We ran r2SCAN0 on magnesium monosulfide (MgS) in #216 (on the r2SCAN structure) and found that its calculated Eg is 5.6 eV. When zinc-blende copper monobromide (on the r2SCAN structure) is calculated with HSE06, the calculated Eg is 2.1 eV. Measurements on CuBr (F-43m) find a band gap of 3.05 eV (zinc blende, 298 K). We ran r2SCAN0 on osmium sesquisilicide (Os2Si3) in #60 and found that its calculated Eg is 2.2 eV. In experiments on Os2Si3 (Pbcn), the band gap is 2.3 eV (orthorhombic). When BaV2O6·H2O in #19 (on the r2SCAN structure) is calculated with HISS, the calculated Eg is 5.5 eV. We ran LC-ωPBE on rock-salt AgCl in Fm-3m (on the r2SCAN structure) and found that its calculated Eg is 7.6 eV. Measurements on it find a band gap of 3.2 eV (indirect). When lanthanum orthovanadate (LaVO4) in #14 is calculated with LAK, the calculated Eg is 4.0 eV. In experiments on it, the band gap is 3.5 eV (monoclinic monazite, powder). When CaMg2Bi2 in #164 is calculated with HSE06+D3, the calculated Eg is 1.1 eV. When rock-salt silver monobromide in #225 is calculated with LAK, the calculated Eg is 1.7 eV. Experiment gives it a band gap of 2.5 eV (powder, UV-vis diffuse reflectance). We ran r2SCAN0 on K2NiF4-type SRO214 and found that its calculated Eg is 2.5 eV. When BiTaO4 in Pnna (on the r2SCAN structure) is calculated with r2SCAN0, the calculated Eg is 5.5 eV. In the lab, BiTaO4 (P-1) shows a band gap of 2.77 eV (powder, UV-visible diffuse reflectance). When YbVO4 in I41/amd is calculated with HSE06, the calculated Eg is 4.5 eV. Experimentally, YbVO4 (I41/amd) has an optical gap of 3.79 eV (at an unstated temperature, by optical absorption, on a single crystal). We ran revPBE+D3 on h-yttrium indate and found that its calculated Eg is 2.2 eV. In the lab, it shows a band gap of 3.8 eV (powder, diffuse reflectance edge). When tetragonal thallium monoselenide is calculated with r2SCAN0, the calculated Eg is 1.6 eV. When it is measured, the band gap is 0.74 eV (298 K). We ran r2SCAN with its own U and V on spinel mercury thiochromite (on the r2SCAN structure) and found that its calculated Eg is 1.0 eV. Experimentally, it has an optical gap of 1.4 eV (optical absorption edge). When NaSmP2S6 in #14 (on the r2SCAN structure) is calculated with G0W0@HSE06 (remark: 4f levels left out), the calculated Eg is 4.7 eV. When δ-Y2S3 in P21/m (on the r2SCAN structure) is calculated with evGW0, the calculated Eg is 3.1 eV. Experimentally, it has a band gap of 2.58 eV (monoclinic). When barium nickel tetrafluoride (BaNiF4) in #36 is calculated with r2SCAN+D4, the calculated Eg is 3.2 eV. When alpha-tellurium(IV) oxide in #92 (on the r2SCAN structure) is calculated with r2SCAN with spin-orbit coupling, the calculated Eg is 3.3 eV. When TeO2 (P41212) is measured, the optical gap is 3.75 eV (α). When kotoite-type trinickel diborate is calculated with r2SCANh, the calculated Eg is 4.2 eV. When K2PdSe10 in #55 (on the r2SCAN+rVV10 structure) is calculated with r2SCAN0, the calculated Eg is 2.4 eV. When alpha-K2Hg3Sn2S8 is calculated with PBE0, the calculated Eg is 3.1 eV. Measurements on it find an optical gap of 2.4 eV (at an unstated temperature). We ran r2SCAN on dipotassium tetraborate (K2B4O7) in #2 and found that its calculated Eg is 5.5 eV. When α-iron tetraphosphide is calculated with vdW-DF2, the calculated Eg is 0.8 eV. Experimentally, it has a band gap of 0.32 eV (monoclinic, 300 K, thermal gap, twice the resistivity activation energy, resistivity vs temperature). When caustic potash (KOH) in #14 is calculated with HSE06+D3, the calculated Eg is 5.8 eV.